Simulation summary

| Formula | Symmetry | Functional | Remark | Heat of formation [eV per atom] | experimental value |
|---|---|---|---|---|---|
| trigonal Hf3TiBi2P2 | P3m1, trigonal | PBEsol | - | -0.87 | - |
| monoclinic TlSeO3F | P21/m, monoclinic | r2SCAN | - | -1.07 | - |
| HfAuGa | F-43m | PET-OMAD-S (machine-learned potential) | - | -0.51 | - |
| cubic TiPdNiIn | F-43m, cubic | r2SCAN+rVV10 | - | -0.48 | - |
| tetragonal ZnCd3Zr4Bi4 | I4mm, tetragonal | BEEF-vdW | - | -0.23 | - |
| BaSrPd4Sn4 | P-1 | BEEF-vdW | - | -0.69 | - |
| SnMoS2Se2 | P-6m2 | PBEsol | doubtful: it includes the strain energy of another functional's geometry | -0.40 | - |
| FeNiCo2Ge8 | Immm | SevenNet-l3i5 (machine-learned potential) | doubtful: it relaxed to a cell whose proportions differ from the given one's by over 8% | -0.08 | - |
| rhombohedral Ba3Pt2AuAs3 | R32, rhombohedral | PBEsol | - | -0.98 | - |
| tetragonal LiYS2 | I41/amd, tetragonal | AM05 | doubtful: it includes the strain energy of another functional's geometry | -1.82 | - |
| Na4AgI5 | Immm | PBEsol+D3(BJ) | doubtful: it includes the strain energy of another functional's geometry | -1.31 | - |
| tetragonal HfRu2Sb2 | I4/mmm, tetragonal | r2SCAN | - | 0.07 | - |
| cubic CdZnIn4O8 | F-43m, cubic | r2SCAN | - | -1.71 | - |
| monoclinic PbZn4Te3Se2 | C2/m, monoclinic | r2SCAN | - | -0.34 | - |
| Zr2Ga | P63/mmc | HSE06 | - | -0.48 | Zr2Ga (I4/mcm): formation enthalpy = -160 kJ/mol (give or take 0.022, by direct synthesis calorimetry) |
| L10 TaIr | - | r2SCAN-L | - | -0.60 | - |